We ran vdW-DF2 on Cs3Bi2Br9 (P-3m1) and found that its cell volume per atom is 41.8 Å³/atom. When Cs3Bi2Br9 (P-3m1) is measured, the volume is 38.79 Å³/atom (diffraction).
When Ba4Ge3S9Cl2 (P63) is calculated with DFT (r2SCAN), the crystal cohesive energy is 4.33 eV atom⁻¹.
We ran HSE06+D3 on NaAlGe (P4/nmm, tetragonal) and found that its E$_{f}$ is -0.24 eV atom⁻¹.
We ran r2SCAN+D3 on BeAl2O4 (Pnma) and found that its ε$_{s}$ is 8.6. Measurements on it find a static permittivity of 8.93 (chrysoberyl).
We ran RPBE on zinc-blende AlAs (F-43m) and found that its compressional wave velocity v$_{p}$ is 5.75 km/s, its transverse speed of sound is 3.36 km/s and its Debye temperature θ$_{D}$ is 381 K. As measured, AlAs (F-43m) has a longitudinal speed of sound of 5.7 km/s (approximate, derived from GaAs/AlAs superlattice line frequencies with elastic model, along growth axis, Raman folded acoustic phonons) and a Debye temperature of 417 K (cubic, 300 K).
When Ca$_{4}$GdO(BO$_{3}$)$_{3}$ (Cm, monoclinic) is calculated with BLYP, the bulk modulus is 92 GPa.
We ran r2SCAN, corrected for spin-orbit coupling on alpha-SnO (P4/nmm, tetragonal) and found that its E$_{f}$ is -1.35 eV atom⁻¹. Experiment gives it a formation enthalpy of -285.8 kJ/mol, or -1.481 eV/atom (298 K).
We ran hybrid DFT (HSE06) on Ag$_{2}$WO$_{4}$ (Pnn2, orthorhombic) (with r2SCAN cell and atomic positions) and found that its calculated smallest direct gap is 2.92 eV. In experiments on it, the optical gap is 3.22 eV (at an unstated temperature, on a commercial sample).
We ran BLYP on fcc Ca and found that its compressional wave velocity v$_{p}$ is 3.87 km/s, its transverse speed of sound is 1.97 km/s and its Debye temperature θ$_{D}$ is 186 K. Experimentally, Ca (Fm-3m) has a longitudinal speed of sound of 4.39 km/s, a transverse speed of sound of 2.49 km/s and a Debye temperature of 230 K (compiled low-temperature limit).
We ran HSEsol on VOCl (Pmmn, orthorhombic) and found that its a is 3.265 Å, its b-axis lattice constant is 3.731 Å and its cell parameter along the c axis is 8.411 Å. When it is measured, a = 3.3, b = 3.78, c = 7.91 Å (diffraction, on the paper's own axes).
When orthorhombic LuFeO$_{3}$ (Pnma, orthorhombic) is calculated with r2SCAN+U, the calculated smallest direct gap is 2.74 eV. In experiments on it, the optical gap is 2.06 eV (orthorhombic perovskite, powder, direct-transition Tauc fit, UV-vis absorbance).
We ran HSE06+D3 on Ba$_{2}$GdInTe$_{5}$ (Cmc2$_{1}$, orthorhombic) and found that its spin moment of gadolinium is 7.04 μ_B.
When FeB-type ThSi is calculated with optB86b-vdW, the E$_{f}$ is -0.70 eV atom⁻¹. Experimentally, it has a formation enthalpy of -0.663 eV/atom (298 K).
When L21 Ni$_{2}$HfAl is calculated with RPBE, the a is 6.145 Å. Measurements on it find a = 6.08 Å.
We ran r2SCANh on Be3Mn4Si3O12S (P-43n) and found that its a is 8.256 Å. Measurements on it find a = 8.25 Å (helvine).
We ran PBE0 on BaLa$_{2}$ZnO$_{5}$ (I4/mcm, tetragonal) and found that its a is 6.892 Å and its cell parameter along the c axis is 11.589 Å. When it is measured, a = 6.909, c = 11.591 Å (diffraction).
When Sr (Fm-3m) is calculated with optB86b-vdW, the a is 5.930 Å. When it is measured, a = 6.084 Å (ccp, 298 K).
When Ca$_{2}$N (R-3m, rhombohedral) is calculated with r2SCAN+D3, the cell volume per atom is 23.4 Å³/atom. Experimentally, it has a volume of 24.02 Å³/atom (298 K, diffraction).
When A15 Cr$_{3}$Ir is calculated with optB86b-vdW, the cell volume per atom is 12.4 Å³/atom. Experiment gives it a volume of 12.85 Å³/atom (diffraction).
We ran RPBE on yttrium aluminum garnet (Y$_{3}$Al$_{5}$O$_{12}$) and found that its a is 12.210 Å. When it is measured, a = 12.009 Å.
We ran r2SCAN+D4 on cubic BAs and found that its cell volume per atom is 13.5 Å³/atom. In the lab, it shows a volume of 13.63 Å³/atom (diffraction).
When InBr$_{3}$ (C2/m, monoclinic) is calculated with r2SCAN+D4, the a is 6.767 Å, the b-axis lattice constant is 11.710 Å, the cell parameter along the c axis is 6.764 Å and the interaxial angle β is 108.96 °. As measured, it has a = 6.646, b = 11.641, c = 6.633 Å (diffraction, on the paper's own axes).
We ran optB88-vdW on Tl2SeO4 (Pnma) and found that its cell volume per atom is 18.9 Å³/atom. Experimentally, it has a volume of 18.91 Å³/atom (diffraction).
We ran PBE+D3 on lacunar spinel GaMo$_{4}$S$_{8}$ (F-43m, cubic) and found that its a is 9.679 Å. In experiments on GaMo4S8 (F-43m), a = 9.74 Å (diffraction).
When EuIrGe$_{3}$ (I4mm, tetragonal) is calculated with r2SCAN+rVV10, the shear modulus (isotropic average) is 49.7 GPa, the isotropic modulus of elasticity E is 129 GPa, the effective isotropic Poisson ratio is 0.298, the elastic stiffness constant C$_{11}$ is 183 GPa, the elastic stiffness constant C$_{12}$ is 54.2 GPa and the elastic stiffness constant C$_{13}$ is 76.4 GPa.
When Pd2HfGa (Fm-3m) is calculated with BLYP, the a is 6.537 Å.
When zircon LuVO$_{4}$ is calculated with BEEF-vdW, the calculated band-gap energy is 2.90 eV. In experiments on it, the band gap is 3.8 eV (single crystal).
When Hg3AsS4Br (P63mc) (on the r2SCAN structure) is calculated with G₀W₀@HSE06, the calculated band-gap energy is 2.89 eV. As measured, it has a band gap of 2.43 eV (optical absorption).
We ran BEEF-vdW on TlAgTe$_{2}$ (I-4m2, tetragonal) and found that its a is 3.626 Å and its cell parameter along the c axis is 19.260 Å. As measured, it has a = 3.92, c = 15.22 Å (298 K).
We ran HSEsol, Reuss's bound, as under hydrostatic pressure on NaCaB5O6(OH)6·5H2O (P-1) and found that its bulk modulus is 40 GPa.
When BiVO$_{2}$(SeO$_{3}$)$_{2}$ (P2$_{1}$/c, monoclinic) is calculated with HSE06+D3, the cell volume per atom is 13.4 Å³/atom. In experiments on it, the volume is 13.71 Å³/atom (293 K, diffraction).
We ran PBE0 on CuSO4·5H2O (P-1) and found that its calculated smallest direct gap is 5.19 eV.